DFT results

Formula, Space group, Case, Theory, Remark, Result, lab value
BiO₃Ti, "Pm-3m, cubic", -, DFT (PBE), -, density of states within about 0.2 eV of the Fermi energy 0.490 states/eV per atom; spin polarisation of the electronic states near the Fermi level 5.60 %; largest on-site spin moment 0.135 μB; G_Hill 43.86 GPa; modulus of elasticity (Hill average) 121.5 GPa; elastic stiffness coefficient c11 272.1 GPa, -
GeSb₂SeTe₃, -, "sheet, +2.4% uniaxial strain in its plane, at right angles to a shortest lattice vector", PBE0@PBE, doubtful, conduction band minimum below the vacuum level 4.82 eV, -
AgMo, "R-3m, rhombohedral", -, DFT (PBE), doubtful, avg. Fermi velocity vF 6.074 10⁵ m/s, -
BiGaGe₂Te₅, "R3m, rhombohedral", -, r2SCAN+rVV10, -, calculated bandgap 0.00 eV, -
AlGaPSb, "R3m, rhombohedral", "+3% biaxial strain in the (10-10) plane, other dimensions held", DFT (PBE), -, total energy per atom referenced to zero strain 19.79 meV atom⁻¹; mean biaxial stress (tension positive) 3.818 GPa, -
rutile SnO2, P42/mnm, "+2% uniaxial strain along [100], other dimensions held", PBE+D3, -, hole eff. mass (directional harmonic avg.) 1.610 m₀, -
Cu7Co, Pmmm, -, EAM (force field), -, lowest ω_opt(Γ) (< 0 if imaginary) 54.31 1/cm, -
InAl3O6, R3, +1.5% biaxial strain in the (10-10) plane, TPSS, -, electron effective mass 0.33 m₀, -
B₆Cr₂Y, "Immm, orthorhombic", -, SevenNet-l3i5 (machine-learned potential), without LO-TO splitting, highest Γ-point phonon frequency 975 1/cm, -
GaInSe₂, -, sheet, PBE0@PBE, -, calculated bandgap 2.91 eV, -
BaCPd₂Se, "P4mm, tetragonal", -, PET-MAD-S 1.6 (machine-learned potential), -, enthalpy of formation -0.27 eV atom⁻¹, -
InGa3AlP5, R3m, "+2.25% biaxial strain in the (0001) plane, other dimensions held", HSE03, -, calculated minimum direct energy gap 1.673 eV, -
SnPbSe2, R-3m, -, DFT (PBEsol), -, mean atomic volume 27.4 Å3/atom, -
CoO₂Zn, "R-3m, rhombohedral", started as R-3m, PBE+U, not the ground state; doubtful: it includes the strain energy of another functional's geometry, structural energy difference relative to the P3m1 form 90.22 meV atom⁻¹, -
Fe₂Ni, "Cmme, orthorhombic", -, WC, -, calculated bandgap 0.00 eV, -
Al₂As₅B₂In₄Sb₃, "Amm2, orthorhombic", -, r2SCAN meta-GGA, -, length of lattice vector a 8.152 Å; cell parameter along the b axis 8.220 Å; c-axis lattice parameter 11.96 Å; ρ 5.280 g/cm^3; average nearest-neighbor distance ⟨dNN⟩ 2.381 Å; minimum distance from Al to its nearest neighbors 2.449 Å, -
Al₃AsP₂, "P3m1, trigonal", +1% uniaxial strain along [0001], DFT (PBEsol), -, static dielectric constant ε0 10.9, -
InTe (indium(II) telluride), "P-6m2, hexagonal", -, DFT-LDA, -, mean atomic volume 33.7 Å3/atom, InTe (Fm-3m): volume 29.22 Å³/atom (diffraction)
InN₂Sc, "R-3m, rhombohedral", -, DFT (PBEsol), without LO-TO splitting, highest Γ-point phonon frequency 580 1/cm, -
N₃NbTaV, "P3m1, trigonal", +2.4% biaxial strain in the (0001) plane, DFT (PBE), doubtful, density of states within about 0.2 eV of the Fermi energy 0.148 states/eV per atom, -
FeMn₂Si, "Fm-3m, cubic", -, SevenNet-l3i5 (machine-learned potential), not the ground state, bulk modulus K 216 GPa, -
CuAu-ordered AlAs₂Ga, -, -, GFN1-xTB (tight binding), -, mean atomic volume 22.8 Å3/atom, -
Cu₂SeTe, "P-6m2, hexagonal", +1.6% uniaxial strain along [0001], DFT-LDA, -, mean atomic volume 18.2 Å3/atom, -
LaScO₃ (lanthanum scandium oxide), "P3m1, trigonal", -, PET-OMat-S (machine-learned potential), -, mean atomic volume 14.2 Å3/atom, LaScO3 (Pnma): volume 13.31 Å³/atom (diffraction)